DFT results

Compound, Space group, Case, Theory, Remark, Result, measured
Co₂Fe₄NiPd, Amm2, -, DFT (PBEsol), -, mean atomic volume 11.6 Å³ per atom, -
Au₄Cd₃Mn, I4/mmm, lattice parameters set to MnAu₄Zn₃ values, DFT (PBEsol), -, "mean density of states in a window of roughly ±0.2 eV centred on E_F 0.277 states/eV per atom; near-E_F spin polarization -7.37 %; highest spin moment of any atom 3.655 μ_B; E_MCA (positive: easy axis, negative: easy plane) -0.251 meV/atom; volumetric magnetocrystalline anisotropy K_mc (positive for easy axis, negative for easy plane) -2.619 MJ/m³; μ_orb of the most magnetic element -0.024 μ_B", -
ZrHf4Co, P4/mmm, -1.2% uniaxial strain along [001], DFT (LDA), -, mean density of states in a window of roughly ±0.2 eV centred on E_F 1.081 states/eV per atom, -
Ti2Cu3, I4/mmm, +1% biaxial strain in the (001) plane, DFT (r2SCAN), doubtful, mean atomic volume 13.7 Å³ per atom, unstrained Ti2Cu3 (I4/mmm): volume 13.77 Å³/atom (diffraction)
C₁₄H₆Br₂O₂, P1̄, pressurized to 4 GPa, DFT (LDA), doubtful, electron effective mass m* 2.04 m_0, -
PSeYZn, R3̄m, -, DFT (LDA), -, computed minimum direct energy gap 0.806 eV, -
NbS2, R-3m, -2% uniaxial strain along [11-20], rev-vdW-DF2, -, mean density of states in a window of roughly ±0.2 eV centred on E_F 0.583 states/eV per atom; Fermi-surface average of v_F 4.438 10⁵ m/s; total energy per atom referenced to zero strain 3.448 meV/atom; applied uniaxial stress (σ > 0 for tension) -3.043 GPa, -
AuRuZr₄, P4/mmm, -, AM05, doubtful: it includes the strain energy of another functional's geometry, enthalpy of formation -0.41 eV/atom, -
Ga₂Se₂Te, I4₁md, "biaxial ε_∥ = +1.5%, (001) plane", r²SCANh, -, computed minimum direct energy gap 2.704 eV, -
ilmenite-type LiNbO3, R-3, +5.4% shear strain between [1-100] and [0001], SevenNet-0 (machine-learned potential), -, total energy per atom referenced to zero strain 1.854 meV/atom; tangential stress 0.905 GPa, -
Hf4NbS8Te2, P3m1, -1% uniaxial strain along [11-20], hybrid DFT (HSE06), -, computed E_g 0.00 eV, -
Al₅Zn, Pmma, -, DFT (r2SCAN), -, mean density of states in a window of roughly ±0.4 eV centred on E_F 0.352 states/eV per atom, -
InAl2B2Sb4P, Imm2, on the lattice of InAl2B2Sb4As, optPBE-vdW, -, electron effective mass m* 0.19 m_0, -
LaNi₄Sb₂, R3̄m, -, DFT (PBEsol), -, mean density of states in a window of roughly ±0.2 eV centred on E_F 0.728 states/eV per atom, -
CSe2, P42/mnm, at 3 GPa, DFT (LDA), -, computed minimum direct energy gap 1.386 eV, -
InGa2Sc3N6, Amm2, -2% biaxial strain in the (001) plane, DFT (r2SCAN), -, distance from N to its farthest first-shell neighbor 2.267 angstrom; ε_zz (z normal to the (001) plane) 2.079 %, -
Au₈ScTa, P4/m, -, DFT (r2SCAN), -, mean atomic volume 17.5 Å³ per atom, -
Ta2MoS4Se2, P-6m2, "+3% biaxial strain in the (0001) plane, other dimensions held", r²SCAN+rVV10, -, reflectivity R(λ = 589 nm) 31.78 %; index of refraction at 589 nm 3.500; imaginary part of the refractive index at 589 nm 0.520; index of refraction at 193 nm 1.820; imaginary part of the refractive index at 193 nm 1.814, -
Co₃Ni₄, I4/mmm, -, PBEsol+DMFT, -, maximum PM-phase persistent d-shell moment 1.042 μ_B; largest instantaneous d-shell magnetic moment 1.663 μ_B; quasiparticle mass enhancement 2.309, -
Hf₃OPb, Cmcm, "biaxial ε_∥ = -3%, (010) plane", DFT (PBEsol), -, mean atomic volume 17.6 Å³ per atom, -
Ba2SrGaO, P4/mmm, -, MACE-MPA-0 (machine-learned potential), -, second-order elastic constant C44 25.19 GPa; Poisson's ratio from the Hill-averaged bulk and shear moduli 0.241; longitudinal sound speed in the polycrystalline material 3.524 km/s; transverse wave speed c_T in a polycrystalline solid 2.059 km/s; Debye temperature from elastic constants 216.2 K, -
BiMn₂Na₃O₆, C2, "biaxial ε_∥ = +1.5%, (001) plane", DFT (PBEsol), -, computed E_g 1.06 eV, -
Sr3GeO5, P-43m, -, DFT (PBEsol), doubtful, hole effective mass (harmonic mean over directions) 1.390 m_0, -
AuPdS₄V₂, P312, -, hybrid DFT (HSE06), doubtful: it includes the strain energy of another functional's geometry, enthalpy of formation -0.82 eV/atom, -
Co₂Cu₂Ti₃, I4/mmm, pressurized to 3 GPa, DFT (PBEsol), -, near-E_F spin polarization -28.44 %; highest spin moment of any atom 0.407 μ_B, -
Hf₂MgN, R3m, -, hybrid DFT (HSE06), doubtful: it includes the strain energy of another functional's geometry, E − E(R3̄m) 8.98 meV/atom, -
NbO₄Y, I4₁/amd, -, MACE-MPA-0 (machine-learned potential), -, bulk modulus B 123 GPa, -
As₂OSc₂Tl₂, I4/mmm, -, r²SCAN+rVV10, -, enthalpy of formation -1.39 eV/atom, -
Y3Pt2Ni3, P-62m, on the lattice of Y3Pt2Au3, DFT (LDA), -, mean density of states in a window of roughly ±0.2 eV centred on E_F 0.781 states/eV per atom, -
F₆Li₂Sn, P3̄1m, -, hybrid DFT (HSE06), -, mass density 4.189 g/cm3; average nearest-neighbor distance 1.992 angstrom; unit cell dimension a 4.963 angstrom; c-axis length 4.582 angstrom; avg. NN distance at the Li site (6 neighbors) 2.024 angstrom, "a = 4.95, c = 4.56 Å (α, Li2ZrF6 type, low-temperature phase)"
PbCdSe2, P3m1, at 8 GPa, CAM-B3LYP, -, computed minimum direct energy gap 3.601 eV, -
C₁₀H₁₀Br₄, P2₁/c, -, HSE06+D3(BJ), -, computed minimum direct energy gap 3.989 eV, -